{"formula": "Zr₂CN₄", "sg": "P3̄m1", "xc": "r2SCAN", "average volume per atom [A^3/atom]": 12.6}
{"formula": "CsRb2KH4", "sg": "P4/mmm", "xc": "N12", "average volume per atom [A^3/atom]": 27.5}
{"formula": "AgCuIn₄", "sg": "P4/mmm", "xc": "r2SCAN+D3(BJ)", "average volume per atom [A^3/atom]": 21.9}
{"formula": "Yb₄Sb₂O", "sg": "I4/mmm", "xc": "PBEsol", "average volume per atom [A^3/atom]": 23.7}
{"formula": "tin dioxide", "sg": "Pnma", "xc": "PBEsol", "average volume per atom [A^3/atom]": 11.7, "expt.": "SnO2 (P42/mnm): volume 11.91 Å³/atom (diffraction)"}
{"formula": "Nb₅In₃", "sg": "Cmmm", "xc": "HISS", "average volume per atom [A^3/atom]": 18.9}
{"formula": "Y₂ZnGeO₆", "sg": "R3", "xc": "r2SCAN+D3(BJ)-ATM", "average volume per atom [A^3/atom]": 11.2}
{"formula": "TiMnRhGe", "sg": "F-43m", "xc": "HSEsol", "average volume per atom [A^3/atom]": 12.7}
{"formula": "beryllium telluride", "sg": "P3̄m1", "xc": "r2SCAN+D3(BJ)", "average volume per atom [A^3/atom]": 23.4}
{"formula": "ordered TiPtSi₀.₂₅Ge₀.₇₅", "sg": "P4̄3m", "xc": "mBEEF", "average volume per atom [A^3/atom]": 17.0}
{"formula": "Nb₃Pd", "sg": "Pm3̄n", "xc": "PET-OMAD-S (machine-learned potential)", "average volume per atom [A^3/atom]": 16.9}
{"formula": "CaLuS₂", "sg": "P4/mmm", "xc": "PET-OMAD-S (machine-learned potential)", "average volume per atom [A^3/atom]": 20.3}
{"formula": "MgScIrPt", "sg": "P4mm", "xc": "PET-MAD-S 1.6 (machine-learned potential)", "average volume per atom [A^3/atom]": 16.1}
{"formula": "Al2AsSb", "sg": "I-42d", "xc": "LDA", "average volume per atom [A^3/atom]": 25.2}
{"formula": "Rb₂TeO₂F₄", "sg": "I4/m", "xc": "r2SCAN", "average volume per atom [A^3/atom]": 19.1}
{"formula": "RbTlS", "sg": "R3m", "xc": "PBEsol", "average volume per atom [A^3/atom]": 32.9}
{"formula": "BaAl₂Se₄", "sg": "I422", "xc": "PBEsol", "average volume per atom [A^3/atom]": 27.9}
{"formula": "WRu₂Ni", "sg": "P4/mmm", "case": "+1% uniaxial strain along [001]", "xc": "optB86b-vdW", "average volume per atom [A^3/atom]": 13.3}
{"formula": "Sc₂InSbTe₆", "sg": "Cm", "xc": "r2SCAN+D3(BJ)", "average volume per atom [A^3/atom]": 31.3}
{"formula": "AgCuGa₂Se₄", "sg": "I4̄", "case": "at 4 GPa", "xc": "HSE06", "average volume per atom [A^3/atom]": 22.3}
{"formula": "ordered Cs₀.₅Rb₁.₅KAs", "sg": "P3m1", "case": "at 1 GPa", "xc": "HSE06", "average volume per atom [A^3/atom]": 39.4}
{"formula": "NiAg7", "sg": "Fm-3m", "xc": "PBEsol", "average volume per atom [A^3/atom]": 15.9}
{"formula": "silicon phosphide", "sg": "R3m", "case": "at 4 GPa", "xc": "PET-MAD-S 1.6+D3(BJ) (machine-learned potential)", "average volume per atom [A^3/atom]": 18.4, "expt.": "SiP (Cmc21) at ambient pressure: volume 20.64 Å³/atom (293 K, diffraction)"}
{"formula": "Zr₂MoCu", "sg": "Fm3̄m", "xc": "PET-OMAD-S (machine-learned potential)", "average volume per atom [A^3/atom]": 17.3}